Simulation summary

Measurements on Ag3SbS3 (R3c) find a band gap of 1.84 eV (pyrargyrite, powder, diffuse reflectance spectroscopy).
Q: What does GLLB-SC give for pyrargyrite Ag3SbS3 in R3c?
A: The calculated electronic band gap is 1.23 eV.

Task: estimate the revPBE result for AuHf₂ in No. 139 ((001) in-plane biaxial strain of +4.5%, no out-of-plane cell relaxation).
Answer: lowest zone-centre optic mode frequency (negative when imaginary) 60.25 cm⁻¹

Q: What does vdW-DF2 give for GaAl2N3 in P-3m1?
A: The mean atomic volume is 9.5 Å³/atom.

Task: estimate the PBEsol result for VTi₆SiC₄ in No. 187 (ε_biax = +3% in the (10-10) plane).
Answer: mean density of states in a window of roughly ±0.4 eV centred on EF 0.539 states/eV per atom, spin polarization near EF 1.17 %, largest local magnetic moment (spin contribution) 0.705 Bohr magnetons and average in-plane stress (tensile positive) 9.879 GPa

Task: estimate the PBE result for a sheet of SnSe.
Answer: electron affinity (EA) 3.40 eV

Q: What does PBEsol give for MoCrN₂ in No. 187 (remark: not the ground state)?
A: The ρ_calc is 8.162 g/cm3, the mean distance to the closest neighbouring atom is 2.069 Å, the unit-cell parameter a is 2.820 Å, the unit-cell edge length c is 5.198 Å and the mean Cr-site bond distance (CN = 6) is 2.054 Å.

Task: estimate the PBE+D3(BJ) result for ordered GaTe₀.₅Se₀.₅ in No. 156 (remark: without LO-TO splitting).
Answer: maximum zone-center phonon frequency (no LO-TO splitting) 293 cm⁻¹

Q: What does PBE give for PbGaSnH in P3m1?
A: The mean atomic volume is 21.9 Å³/atom.

Task: estimate the PBE result for Zr₃La₄O₁₂ in No. 148 (ε_biax = -1.6% in the (10-10) plane).
Answer: unit-cell edge length c 26.52 Å, ρ_calc 6.481 g/cm3, mean distance to the closest neighbouring atom 2.145 Å, minimum first-shell distance around O 2.049 Å, longest O–X distance (X = first-shell neighbor) 2.442 Å and strain perpendicular to the (10-10) plane 1.223 %

Experiment gives GaN (F-43m) a band gap of 3.3 eV (zincblende, low temperature).
Task: estimate the PBEsol0 result for zinc-blende GaN.
Answer: calculated electronic band gap 3.27 eV

Task: estimate the Stillinger-Weber (force field) result for Cd₆S₅Se in No. 8.
Answer: mean atomic volume 25.3 Å³/atom

In the lab, Nb2O5 (P2/m) shows a formation enthalpy of -454 kcal/mol (high-temperature form, 298 K).
Q: What does revPBE give for Nb₂O₅ in No. 10 (remark: doubtful: it includes the strain energy of another functional's geometry)?
A: The ΔHf is -2.49 eV per atom.

Task: estimate the PBE result for BiLiRb₂Cl₆ in No. 123.
Answer: ΔHf -1.54 eV per atom

Task: estimate the r2SCAN result for ordered InP₀.₄As₀.₆ in No. 44 ((010) in-plane biaxial strain of +2%, no out-of-plane cell relaxation).
Answer: energy difference ΔE with respect to the unstrained lattice 9.675 meV per atom and average in-plane stress (tensile positive) 2.698 GPa

Task: estimate the HSE06@PBE result for ZnPbS₂ in No. 187.
Answer: calculated electronic band gap 1.04 eV

Task: estimate the SevenNet-0+D3(BJ) (machine-learned potential) result for CdI2-type SnSe₂ (ε_biax = -3% in the (0001) plane).
Answer: lowest zone-centre optic mode frequency (negative when imaginary) 118.8 cm⁻¹

Q: What does PET-OMAD-S (machine-learned potential) give for ZnCu₂ in No. 139?
A: The ΔHf is -0.07 eV per atom.

Task: estimate the PBE result for Nb3Mn2Al13 in Cmmm.
Answer: magnetic moment per atom 0.21 μ_B/atom

Task: estimate the MACE-MPA-0 (machine-learned potential) result for AlIn₂P₂As in No. 119.
Answer: B0 72 GPa

Q: What does r2SCAN give for MoHfN₂ in No. 187 (ε_biax = +2% in the (0001) plane)?
A: The lowest zone-centre optic mode frequency (negative when imaginary) is 82.17 cm⁻¹.

In experiments on SnAg2BaSe4 (I222), a = 7.116, b = 7.499, c = 8.337 Å (on the paper's own axes). In experiments on unstrained SnAg2BaSe4 (orthorhombic, I222), the density is 5.941 g/cm³ (calculated from X-ray cell).
Task: estimate the PBE result for SnAg₂BaSe₄ in No. 23 (uniaxial [001] strain of -3%).
Answer: unit-cell parameter a 7.169 Å, lattice parameter b 7.829 Å, unit-cell edge length c 8.314 Å, ρ_calc 5.606 g/cm3, mean distance to the closest neighbouring atom 2.672 Å and minimum first-shell distance around Ag 2.566 Å

In experiments on unstrained K2SiF6 (Fm-3m), the optical gap is 9.6 eV (powder, 7.3 K, exciton peak in synchrotron VUV luminescence excitation spectrum).
Task: estimate the HSE06@PBE result for hieratite (K₂SiF₆) (uniaxial [001] strain of +0.8%).
Answer: calculated electronic band gap 9.42 eV

Q: What does PBEsol give for Al3PAsSb in Cm?
A: The ΔHf is -0.34 eV per atom.

Q: What does PBEsol give for GaMn₃N in No. 221 (collinear AFM, moments changing sign from one (111) plane to the next)?
A: The ρ_calc is 7.895 g/cm3 and the mean distance to the closest neighbouring atom is 2.019 Å.

Task: estimate the PBE+D3 result for As₂SeTe₂ in No. 160 (remark: doubtful: it includes the strain energy of another functional's geometry).
Answer: ΔHf -0.10 eV per atom

Task: estimate the SevenNet-l3i5 (machine-learned potential) result for Mn in No. 225.
Answer: structural energy difference relative to the P4132 form 19.39 meV per atom

Q: What does LDA give for HfGeTi₂O₈ in No. 25 (sheared by +1.5% between the [010] and [001] axes)?
A: The electron band mass is 0.57 m0.

Task: estimate the CHGNet 0.3.0+D3(BJ) (machine-learned potential) result for ordered Ge₀.₂₅Si₀.₇₅O₂ in No. 47.
Answer: mean atomic volume 8.3 Å³/atom

Task: estimate the r2SCAN result for FeSi-type RuGe (P = 2 GPa).
Answer: mean atomic volume 14.2 Å³/atom

Task: estimate the LAK result for Cu₂CaSrS₄ in No. 123 (remark: doubtful: it includes the strain energy of another functional's geometry).
Answer: ΔHf -1.25 eV per atom

Q: What does PBEsol give for NbHfSr₂O₆ in No. 123?
A: The elastic stiffness coefficient c33 is 373.9 GPa and the elastic stiffness coefficient c44 is 64.62 GPa.

Q: What does r2SCAN give for SnAlCu₃Ag₃ in No. 6 (ε_biax = +3.6% in the (001) plane)?
A: The mean density of states in a window of roughly ±0.2 eV centred on EF is 0.276 states/eV per atom.